DFT results

Task: estimate the DFT-PBEsol result for tetragonal Zr₂Fe₂Sn (P4/mbm) (remark: the magnetic order is undecided).
Answer: maximum local magnetic moment 1.54 Bohr magnetons, saturation magnetization 0.37 T, magnitude of the spin polarization at the Fermi level 10 % and energy of the lowest non-ferromagnetic order relative to the ferromagnetic state 4 meV per magnetic atom

Task: estimate the DFT (r2SCAN) result for Ti7V6N13 (R-3).
Answer: maximum local magnetic moment 1.41 Bohr magnetons, saturation magnetization 0.00 T, magnitude of the spin polarization at the Fermi level 0.00 % and energy of the lowest non-ferromagnetic order relative to the ferromagnetic state -134 meV per magnetic atom

Q: What does DFT (r2SCAN) give for tetragonal Cu₈Mg₃O₁₆ (P4̄)?
A: The modulus of rigidity is 38 GPa and the elastic modulus (E) is 102 GPa.

Q: What does DFT (r2SCAN) give for orthorhombic Nb₂Mn₄Ga₃C₃ (Cmcm)?
A: The maximum local magnetic moment is 2.69 Bohr magnetons, the saturation magnetization is 0.86 T, the magnitude of the spin polarization at the Fermi level is 19 % and the energy of the lowest non-ferromagnetic order relative to the ferromagnetic state is 16 meV per magnetic atom.

Q: What does DFT (r2SCAN) give for Ti7Ru4Os5Sb4 (R3m)?
A: The net magnetic moment μ is 0.0 μ_B/atom.

Task: estimate the r2SCAN+rVV10 result for Ti5As2 (Cmmm).
Answer: mean atomic volume 16 Å³ per atom

Task: estimate the DFT (r2SCAN) result for monoclinic CaAg₂HfO₄ (C2/m).
Answer: mean atomic volume 15 Å³ per atom

Task: estimate the DFT (r2SCAN) result for orthorhombic YRhZnSi (P2₁2₁2₁).
Answer: theoretical electronic band gap 0.0 eV

Q: What does r2SCAN+U give for monoclinic NbWO₄ (P2/c)?
A: The theoretical electronic band gap is 1.4 eV.

Task: estimate the PBEsol+DMFT at 600 K with a fixed double counting, paramagnetic result for monoclinic Nb₂V₃Sb₄ (C2/m) (double counting: fixed, bands: pbesol, kelvin: 600).
Answer: theoretical paramagnetic-phase band gap from dynamical mean-field theory 0.0 eV, ratio of the DMFT effective mass to the band mass 1.39, DMFT electronic specific heat coefficient per formula unit 17.6 mJ/(mol K²), largest long-time local moment (z component, paramagnetic DMFT) 0.47 Bohr magnetons and largest equal-time local moment along one axis in DMFT 2.04 Bohr magnetons

Q: What does DFT (r2SCAN) give for orthorhombic PdHfO₄ (Cmmm)?
A: The calculated density is 8.31 g/cm³, the energy above the convex hull of competing phases is 71 meV/atom and the cohesion energy is 5.69 eV/atom.

Q: What does DFT (r2SCAN) give for triclinic GaSiBO₅ (P1)?
A: The net magnetic moment μ is 0.0 μ_B/atom.

Q: What does DFT (r2SCAN) give for the (112̄0) rhombohedral AgNiO₃ surface (R3̄) (remark: perhaps lowered by a distortion)?
A: The specific surface energy is 0.9 J m⁻².

Q: What does r2SCAN+rVV10 give for monoclinic GeSb₂Se₅ (P2/m)?
A: The formation enthalpy is -0.2 eV/atom.

Q: What does r2SCAN+rVV10 give for orthorhombic WNi₃P₅ (Pmn2₁)?
A: The mean atomic volume is 13 Å³ per atom.

Q: What does DFT (r2SCAN) give for monoclinic LiY (P2₁/m)?
A: The formation enthalpy is 0.0 eV/atom.

Q: What does DFT (r2SCAN) give for the (202̄1) hexagonal MnCoAs surface (P6̄2m)?
A: The E_vac − EF is 4.3 eV.

Q: What does DFT (r2SCAN) give for rhombohedral Zr₆MnRu₃Al₂O₂ (R3̄m)?
A: The calculated density is 7.49 g/cm³, the energy above the convex hull of competing phases is 16 meV/atom, the cohesion energy is 6.22 eV/atom and the total density of states (TDOS) at EF is 0.59 per eV per atom.

Task: estimate the DFT (r2SCAN) result for orthorhombic ordered MnNiGe₀.₅Si₀.₅ (Pmc2₁).
Answer: maximum local magnetic moment 3.35 Bohr magnetons, saturation magnetization 0.98 T, magnitude of the spin polarization at the Fermi level 29 % and energy of the lowest non-ferromagnetic order relative to the ferromagnetic state 38 meV per magnetic atom

Q: What does r2SCAN+rVV10 give for monoclinic YSnVS₅ (C2/m)?
A: The calculated density is 3.86 g/cm³, the energy above the convex hull of competing phases is 84 meV/atom and the cohesion energy is 4.78 eV/atom.

Q: What does r2SCAN+U give for FeO (C2/c)?
A: The maximum local magnetic moment is 3.39 Bohr magnetons, the saturation magnetization is 0.00 T and the energy of the lowest non-ferromagnetic order relative to the ferromagnetic state is -54 meV per magnetic atom.
In experiments on FeO (Fm-3m), the ordered moment is 4.03 μB (for Fe, for the composition Fe₀.₉₉O, at 8 K, by neutron diffraction, on a powder).

Q: What does DFT (r2SCAN) give for triclinic KLaSi (P1̄)?
A: The maximum local magnetic moment is 0.16 Bohr magnetons, the saturation magnetization is 0.00 T, the magnitude of the spin polarization at the Fermi level is 1 % and the energy of the lowest non-ferromagnetic order relative to the ferromagnetic state is -9 meV per magnetic atom.

Q: What does DFT (LDA) give for CsCl-type RuSi (Pm-3m)?
A: The bulk modulus B is 289 GPa.

Q: What does DFT (r2SCAN) give for the (011̄4) trigonal ScMo₂Re₂C₄ surface (P3̄m1)?
A: The specific surface energy is 2.6 J m⁻².

Task: estimate the DFT (r2SCAN) result for the (1 0 1) monoclinic Zr₂Nb₂C₃ surface (C2/m).
Answer: E_vac − EF 3.6 eV

Task: estimate the r2SCAN+rVV10 result for the (1 0 1̄) monoclinic Y₂MgSe₄ surface (C2/m).
Answer: specific surface energy 0.6 J m⁻²

Q: What does DFT (r2SCAN) give for the (011̄2) trigonal La₆Gd₂O₁₁ surface (P3̄m1)?
A: The specific surface energy is 0.9 J m⁻².

Task: estimate the hybrid DFT (HSE06) result for Cu15O12(AsO4)2 (P1).
Answer: theoretical electronic band gap 1.9 eV

Q: What does UppASD on a fit to orders in HSE06 give for low-temperature tetragonal Pr₂NiO₄?
A: The Néel point adopted for the spin-dynamics calculation is 356 K, the frequency of the highest-energy spin-wave excitations at 300 K is 23.6 THz and the line width Δν of the topmost magnon mode at 300 K is 3.9 THz.

Q: What does r2SCAN+U give for AgCuRhTiO4 (Pm)?
A: The formation enthalpy is -1.6 eV/atom.

Task: estimate the DFT (r2SCAN) result for monoclinic Ba₂CuInS₄ (C2).
Answer: mean atomic volume 26 Å³ per atom

Q: What does DFT (r2SCAN) give for triclinic Sr₂Y₂Al₃TaO₁₂ (P1)?
A: The calculated density is 6.11 g/cm³, the energy above the convex hull of competing phases is 60 meV/atom and the cohesion energy is 6.68 eV/atom.